{"formula": "ScZnAlO4", "sg": "R3m", "case": "-1.2% biaxial strain parallel to (0001)", "xc": "PBEsol", "unit-cell edge length a [Å]": 3.176, "lattice constant c [Å]": 25.48, "calculated density [g cm⁻³]": 4.506, "mean nearest-neighbour (NN) spacing [Å]": 1.919, "distance from zinc to the closest atom in its first coordination shell [Å]": 1.943, "distance from zinc to the furthest atom in its first coordination sphere [Å]": 1.964}
{"formula": "SbS2", "sg": "C2/c", "xc": "PBEsol", "calculated density [g cm⁻³]": 4.441, "mean nearest-neighbour (NN) spacing [Å]": 2.521, "unit-cell edge length a [Å]": 15.01, "cell length b [Å]": 5.760, "lattice constant c [Å]": 6.638, "lattice angle β of the conventional cell [deg]": 104.3}
{"formula": "In4GaP4As", "sg": "Imm2", "xc": "PBE", "formation enthalpy [eV atom⁻¹]": -0.25}
{"formula": "GaAlN2", "sg": "P3m1", "case": "-1.5% biaxial strain parallel to (0001)", "xc": "PBEsol", "unit-cell edge length a [Å]": 3.099, "lattice constant c [Å]": 5.134, "calculated density [g cm⁻³]": 4.850, "mean nearest-neighbour (NN) spacing [Å]": 1.896, "distance from gallium to the closest atom in its first coordination shell [Å]": 1.917, "distance from gallium to the furthest atom in its first coordination sphere [Å]": 1.954}
{"formula": "LaCrGe3", "sg": "P6_3/mmc", "case": "under biaxial strain of -3% in the (0001) plane, other dimensions fixed", "xc": "revPBE", "electronic DOS in a window of about ±0.2 eV centered on the Fermi energy [states/eV per atom]": 0.350, "electron spin polarization in an energy window around E_F [%]": -64.98, "largest atomic spin magnetic moment [μ_B]": 1.301, "experiment": "unstrained LaCrGe3 (P63/mmc): ordered moment = 1.22 μB (for Cr, by neutron diffraction)"}
{"formula": "Zr2PtNi", "sg": "Amm2", "xc": "PBE", "electronic DOS in a window of about ±0.2 eV centered on the Fermi energy [states/eV per atom]": 0.605, "avg. Fermi velocity v_F [10⁵ m/s]": 3.474}
{"formula": "NbTi3O8", "sg": "C2/m", "case": "+1.2% biaxial strain parallel to (001)", "xc": "PET-OMat-S (machine-learned potential)", "V/N [Å^3/atom]": 11.2}
{"formula": "TiSi3O8", "sg": "R3m", "case": "-4.5% uniaxial strain along [1-100]", "xc": "PBEsol", "strain averaged over the two transverse directions [%]": 1.560}
{"formula": "PdTaNbTe6", "case": "nanosheet", "xc": "PBEsol", "remark": "doubtful: it includes the strain energy of another functional's geometry", "formation enthalpy [eV atom⁻¹]": -0.24}
{"formula": "Ga2Al2Sb3P", "sg": "P3m1", "case": "+1.5% biaxial strain in the (0001) plane", "xc": "PBE", "remark": "doubtful: it includes the strain energy of another functional's geometry", "E_strained − E_unstrained [meV per atom]": -2.973}
{"formula": "BaCaTi2O6", "sg": "P4/mmm", "case": "ordered, space group P4/mmm, 33% unlike pairs", "xc": "PBE", "remark": "doubtful: it includes the strain energy of another functional's geometry", "energy difference ΔE with respect to the Fm-3m ordered configuration [meV per atom]": -17.69}
{"formula": "HfWN2", "sg": "P-6m2", "case": "+2.4% uniaxial strain along [0001]", "xc": "CHGNet 0.3.0 (machine-learned potential)", "E_strained − E_unstrained [meV per atom]": 7.445, "uniaxial stress (tension positive) [GPa]": 8.907}
{"formula": "PbSiGe2", "sg": "Pmm2", "xc": "PBE", "electronic DOS in a window of about ±0.2 eV centered on the Fermi energy [states/eV per atom]": 0.070}
{"formula": "CuInBr4", "sg": "C2/m", "xc": "LDA", "remark": "doubtful", "electron band mass [m₀]": 0.33}
{"formula": "Mg3ZnSe4", "sg": "R-3m", "case": "[0001]–[1-100] shear strain: +2.25%", "xc": "PET-OMat-S (machine-learned potential)", "E_strained − E_unstrained [meV per atom]": 1.033, "shear stress [GPa]": 0.741}
{"formula": "ZnTaO3", "sg": "Pm-3m", "xc": "SevenNet-0 (machine-learned potential)", "V/N [Å^3/atom]": 12.8}
{"formula": "ScInN2", "sg": "P-6m2", "xc": "PBE", "V/N [Å^3/atom]": 14.3}
{"formula": "ZnGeSi2N4", "sg": "I-4", "case": "under 3 GPa pressure", "xc": "PBEsol", "electronic DOS in a window of about ±0.2 eV centered on the Fermi energy [states/eV per atom]": 0.091}
{"formula": "KLaHf2O6", "sg": "P4/mmm", "case": "under 3 GPa pressure", "xc": "PBEsol+D3(BJ)-ATM", "V/N [Å^3/atom]": 13.3}
{"formula": "CdTi4P4S", "sg": "I4/mmm", "xc": "MACE-MPA-0 (machine-learned potential)", "Hill-averaged shear modulus G_H [GPa]": 19.83, "Young's modulus (Voigt–Reuss–Hill average) [GPa]": 53.96, "C11 [GPa]": 84.66, "C12 [GPa]": 40.42, "C13 [GPa]": 38.14, "C33 [GPa]": 220.6}
{"formula": "NaPb", "sg": "Pm-3m", "xc": "PBE", "bulk modulus [GPa]": 24}
{"formula": "Sc2InP3", "sg": "P-6m2", "case": "under 5 GPa pressure", "xc": "AM05", "calculated band gap [eV]": 0.00}
{"formula": "TcN", "sg": "Pm-3m", "case": "at 1.5 GPa", "xc": "LAK", "electronic DOS in a window of about ±0.2 eV centered on the Fermi energy [states/eV per atom]": 0.647}
{"formula": "Mo3ReS4Se4", "sg": "Pm", "case": "+1.2% biaxial strain parallel to (001)", "xc": "r²SCAN+D3(BJ)", "unit-cell edge length a [Å]": 5.666, "cell length b [Å]": 3.262, "lattice constant c [Å]": 12.62, "calculated density [g cm⁻³]": 6.537, "mean nearest-neighbour (NN) spacing [Å]": 2.435, "distance from molybdenum to the closest atom in its first coordination shell [Å]": 2.394}
{"formula": "Sc2YAlO6", "sg": "R3", "xc": "PBE", "remark": "doubtful", "hole effective mass (harmonic mean over directions) [m₀]": 1.918}
{"formula": "Al4HfZrC5", "sg": "R3m", "case": "-3% biaxial strain in the (0001) plane", "xc": "r2SCAN", "electronic DOS in a window of about ±0.4 eV centered on the Fermi energy [states/eV per atom]": 0.148, "E_strained − E_unstrained [meV per atom]": 35.76, "average in-plane stress (tensile positive) [GPa]": -16.83}
{"formula": "GaAl2BSb4", "sg": "Pm", "xc": "MACE-MPA-0+D3(BJ) (machine-learned potential)", "Hill-averaged shear modulus G_H [GPa]": 26.99, "Young's modulus (Voigt–Reuss–Hill average) [GPa]": 71.49, "isotropic Poisson ratio (VRH)": 0.324, "Vickers hardness predicted by an empirical model [GPa]": 4.076, "polycrystalline P-wave velocity [km s⁻¹]": 4.572, "transverse acoustic velocity v_T in polycrystalline form [km s⁻¹]": 2.332}
{"formula": "Hf", "sg": "Fm-3m", "xc": "rev-vdW-DF2", "electronic DOS in a window of about ±0.2 eV centered on the Fermi energy [states/eV per atom]": 1.465, "avg. Fermi velocity v_F [10⁵ m/s]": 4.568, "Hill-averaged shear modulus G_H [GPa]": 48.38, "Young's modulus (Voigt–Reuss–Hill average) [GPa]": 125.7, "C11 [GPa]": 142.4, "C12 [GPa]": 85.24, "experiment": "Hf (P63/mmc): Young's modulus = 141 GPa (293 K); Hf (hcp, P63/mmc): shear modulus = 54.2 GPa (293 K)"}
{"formula": "Mg2CdZn3O6", "sg": "P3m1", "case": "under biaxial strain of +2% in the (11-20) plane, other dimensions fixed", "xc": "PBE", "calculated band gap [eV]": 0.97}
{"formula": "PbSnPF", "sg": "Amm2", "case": "under 4 GPa pressure", "xc": "PW91", "calculated band gap [eV]": 0.00}
{"formula": "PbSi2CGe2", "sg": "P3m1", "case": "at the lattice parameters of SnSi2CGe2", "xc": "PBE", "mean nearest-neighbour (NN) spacing [Å]": 2.253, "average Pb-site bond length (first coordination sphere) [Å]": 2.313}
{"formula": "KAs4O6I", "sg": "P6/mmm", "case": "under biaxial strain of +1.5% in the (0001) plane, other dimensions fixed", "xc": "PBEsol", "calculated band gap [eV]": 2.13}